Computed values

Formula, Symmetry, System, Method, Remark, Result, measured
half-Heusler NbRuSb, -, -, MACE-MPA-0 (machine-learned potential), without LO-TO splitting, highest zone-center phonon frequency 230 cm-1, -
AsGa, -, -1.6% isotropic strain within the (001) plane, PW91, without LO-TO splitting, highest zone-center phonon frequency 263 cm-1, "unstrained AsGa (F-43m): highest zone-centre phonon 269.1 cm⁻¹ (polycrystal, 295 K, micro-Raman)"
tetragonal C2SiW, P-4m2, -, SevenNet-0 (machine-learned potential), -, bulk modulus 238 GPa, -
Sn3Si2GeS12, P1, -, PBE+D3, -, calculated smallest direct gap 1.562 eV, -
Al4SbPAs2, Pm, +0.75% uniaxial strain along [001], GFN1-xTB (tight binding), -, lowest optical phonon at the zone centre (negative if imaginary) -35.42 cm⁻¹, -
cubic CaO6Sn2Sr, Fm-3m, -, r2SCAN, -, mean electron effective mass 0.23 m_e, -
orthorhombic ordered AlSe0.5S0.5, Pmn21, [001] axis strained uniaxially by +1%, PBE, -, lattice constant a 3.747 Å; lattice constant b 5.758 Å; lattice constant c 9.459 Å; density 2.685 g/cm³; mean distance to the nearest neighbour 2.356 Å; shortest distance from Se to its first shell of neighbours 2.436 Å, -
monoclinic CdPbSnTe3, Cm, [100] axis strained uniaxially by +3%, PBEsol, -, calculated band gap 0.00 eV, -
rhombohedral Co7Mo3Nb2Ti, R3m, -, PBEsol, -, density 9.492 g/cm³; mean distance to the nearest neighbour 2.455 Å; lattice constant a 4.735 Å; lattice constant c 25.24 Å; mean distance from the Ti site to its 16 nearest neighbours 2.765 Å, -
trigonal ordered Cd0.5Hg0.5Se, P3m1, -3% isotropic strain within the (11-20) plane, PET-MAD-S 1.6 (machine-learned potential), -, "energy relative to the unstrained cell 9.529 meV/atom; mean in-plane stress, positive in tension -1.667 GPa", -
rhombohedral CGa2S, R3m, "ε = +2% along [0001], all other strain components zero", PBEsol, without LO-TO splitting, highest zone-center phonon frequency 622 cm-1, -
rhombohedral AlCo, R-3m, spin polarization neglected, PBEsol, -, density of states within about 0.4 eV of the Fermi level 1.101 states/eV per atom, -
AlBNP, P3m1, -, PBE, doubtful, mean electron effective mass 0.27 m_e, -
orthorhombic BrCrS, Pmmn, spin polarization neglected, LDA (VWN), doubtful: it includes the strain energy of another functional's geometry, energy relative to the ferromagnetic start 495.5 meV per Cr atom, -
Ag3Hg, Pm-3m, -, PBE, -, density of states within about 0.2 eV of the Fermi level 0.265 states/eV per atom; mean Fermi velocity 13.14 10⁵ m/s; shear modulus (Hill average) 22.44 GPa; Young's modulus (Hill average) 61.78 GPa; elastic constant C11 99.70 GPa; elastic constant C12 74.93 GPa, -
trigonal C2Cr3N4Ti3, P3m1, -, LDA, doubtful, net magnetic moment 0.18 μB/atom, -
rhombohedral Bi2SSeTe, R3m, "R3m configuration, 50% heteroatomic pairs", LDA, doubtful: it includes the strain energy of another functional's geometry, energy relative to the R3m order with 100% unlike pairs 3.961 meV/atom, -
orthorhombic BiCa2NbO6, Pmm2, -, MACE-MPA-0 (machine-learned potential), -, formation energy -2.47 eV/atom, -
MgZn2Se3, P3m1, -, PBE, -, hole mass (harmonic mean over directions) 0.350 m_e, -
trigonal Nb2Se5Te3W2, P3m1, -, rev-vdW-DF2, -, lattice constant a 3.462 Å; lattice constant c 26.56 Å; density 8.017 g/cm³; mean distance to the nearest neighbour 2.626 Å; shortest distance from W to its first shell of neighbours 2.563 Å; longest distance from W to its first shell of neighbours 2.738 Å, -
trigonal N2TaW, P3m1, "ε = +2% along [0001], all other strain components zero", r2SCAN, -, mean distance to the nearest neighbour 1.993 Å; shortest distance from Ta to its first shell of neighbours 2.001 Å; longest distance from Ta to its first shell of neighbours 2.094 Å, -
CoVSe4, Cmmm, at 5 GPa, AM05, -, density of states within about 0.2 eV of the Fermi level 0.764 states/eV per atom, -
trigonal CGeSi2, P3m1, "ε = +2.25% along [1-100], all other strain components zero", PBEsol, -, mean distance to the nearest neighbour 2.058 Å; shortest distance from Si to its first shell of neighbours 1.899 Å; longest distance from Si to its first shell of neighbours 2.355 Å, -
orthorhombic Mn2Ti2VZn3, Amm2, -, revPBE, doubtful, net magnetic moment 0.47 μB/atom, -